First-principles data

Compound  Symmetry  System  Functional  Remark  Result  experiment
δ-WC  -  +0.75% (11-20) biaxial strain  PET-MAD-S 1.6 (machine-learned potential)  -  energy relative to the unstrained cell 2.748 meV/atom; mean in-plane stress, positive in tension 5.586 GPa  -
ordered Cd0.25Hg0.25Zn0.5Te  Pm, monoclinic  -  LMBJ  -  mean electron effective mass 0.13 electron masses  -
Pb3RuFe2O9  P4/mmm, tetragonal  -  PBEsol+SOC  -  density of states within about 0.4 eV of the Fermi level 0.446 states/eV per atom; largest spin moment on one atom 2.808 μB; largest orbital moment on one atom, in size 0.033 μB  -
CsPbBr3  P4/mbm, tetragonal  -3% [100] uniaxial strain, lateral dimensions fixed  PBEsol  -  calculated band gap 1.5 eV  -
C4Cl6Ge2O4Ru  P21/c, monoclinic  under 4 GPa pressure  HSE06+D3  -  lattice constant a 7.874 Å; lattice constant b 9.387 Å; lattice constant c 10.92 Å; density 3.050 g/cm³; mean distance to the nearest neighbour 1.657 Å; shortest distance from O to its first shell of neighbours 1.128 Å  C4Cl6Ge2O4Ru (P21/c): b = 10.025 Å (X-ray diffraction, on the paper's own axes)
La2PbI2  R-3m  -0.5% biaxial strain in the (001) plane  vdW-DF3-opt1  -  energy relative to the unstrained cell 0.357 meV/atom; mean in-plane stress, positive in tension -0.273 GPa  -
ordered In0.5Al0.5P0.75Sb0.25  Cm, monoclinic  keeping the Ga2Al2P3Sb lattice  HSE06  -  bulk modulus 104 GPa  -
Mo2RhPt  Cmmm  -  TPSS  doubtful: it includes the strain energy of another functional's geometry  formation energy -0.2 eV per atom  -
Ru2RhNi2Co5  R-3m, rhombohedral  -  r2SCAN  -  formation energy 0.1 eV per atom  -
Mg4CdZnS6  P2/m, monoclinic  -  SCAN  -  formation energy -1.3 eV per atom  -
KLuTe2  P63/mmc, hexagonal  -  r2SCAN  -  mean electron effective mass 0.47 electron masses  -
TaW3SSe7  P3m1, trigonal  uniaxial strain ε = -0.5% along [11-20]  rev-vdW-DF2  -  volume 21 Å³ per atom  -
Sr2MoAgO6  C2/m, monoclinic  -  PBEsol  -  density of states within about 0.2 eV of the Fermi level 0.428 states/eV per atom  -
211 MAX phase V2AlC  -  -0.8% (11-20) biaxial strain  vdW-DF2  -  calculated band gap 0.0 eV  unstrained V2AlC (MAX phase, P63/mmc): band gap = 0 eV (a metal, no gap)
Fe2Al3  P-3m1, trigonal  -  PBEsol  not the ground state  net magnetic moment 0.7 μB per atom  -
SrCaS2O8  R-3  -0.8% uniaxial strain along [0001]  r2SCAN  -  volume 13 Å³ per atom  -
Hf3ScAs2  P-4m2, tetragonal  -  HSE06  doubtful: it includes the strain energy of another functional's geometry  formation energy -0.8 eV per atom  -
K2UO4  Cmmm, orthorhombic  -  MACE-MPA-0 (machine-learned potential)  -  bulk modulus 37 GPa  -
Hg5Cu3  P4/mmm, tetragonal  -  r²SCAN+SOC  -  density of states within about 0.2 eV of the Fermi level 0.318 states/eV per atom  -
KVCl6  F-43m  +2% uniaxial strain along [111], other dimensions held  r2SCAN  -  energy relative to the unstrained cell 0.295 meV/atom; uniaxial stress, positive in tension 0.343 GPa  -
MnPtSi2  P21, monoclinic  ferromagnetically ordered  PBEsol  -  lattice constant a 4.570 Å; lattice constant b 4.578 Å; lattice constant c 4.953 Å; density 9.813 g/cm³; mean distance to the nearest neighbour 2.337 Å; β of the conventional cell 90.40 °  -
PdSn4  Ccce  +2% uniaxial strain along [100]  MS1  doubtful: the cell may not be fully relaxed  energy relative to the unstrained cell 4.090 meV/atom; uniaxial stress, positive in tension 1.302 GPa  -
Ca3Cu2Be2P4  P-3m1, trigonal  -  PET-OMAD-S (machine-learned potential)  -  elastic constant C44 44.90 GPa; Poisson's ratio (Hill average) 0.227; longitudinal speed of sound in a polycrystal 6.558 km/s; transverse speed of sound in a polycrystal 3.896 km/s; elastic Debye temperature 499.5 K  -
Ca2Ru2Zn  Immm, orthorhombic  -  MACE-MPA-0 (machine-learned potential)  -  volume 21 Å³ per atom  -
ZnRhCo2C  P4/mmm  -  PBEsol  -  density of states within about 0.2 eV of the Fermi level 0.731 states/eV per atom; spin polarisation near the Fermi level -58.49 %; largest spin moment on one atom 0.507 μB; magnetocrystalline anisotropy (positive for an easy axis) -0.029 meV/atom; magnetocrystalline anisotropy per volume (positive for an easy axis) -0.425 MJ/m³; orbital moment of the most magnetic element 0.001 μB  -
SnO  I4/m, tetragonal  -2.4% (100) biaxial strain  rev-vdW-DF2  -  volume 21 Å³ per atom  unstrained SnO (P4/nmm): volume = 17.48 Å³/atom (diffraction)
CrTi2HfN4  R3m  at 4 GPa  PBEsol  -  net magnetic moment 0.3 μB per atom  -
ordered Hg0.125Cd0.875S0.75Se0.25  P3m1, trigonal  -  r²SCAN-L  -  calculated band gap 0.7 eV  -
AgAl2S3I  Cm, monoclinic  -  PET-OMat-S (machine-learned potential)  -  shear modulus (Hill average) 17.30 GPa; Young's modulus (Hill average) 44.67 GPa; Poisson's ratio (Hill average) 0.291; longitudinal speed of sound in a polycrystal 4.018 km/s; transverse speed of sound in a polycrystal 2.181 km/s; elastic Debye temperature 247.4 K  -
BiTaO4  I41/amd, tetragonal  -  HSE06+BSE  -  reflectance at 589 nm 16.43 %; refractive index at 589 nm 2.364  -
Ga3Al3N5Sb  Pmm2, orthorhombic  -  r2SCAN  -  density of states within about 0.4 eV of the Fermi level 0.097 states/eV per atom  -
Rb2CsRuF6  Fm-3m, cubic  -  MN15-L  -  net magnetic moment 0.1 μB per atom  -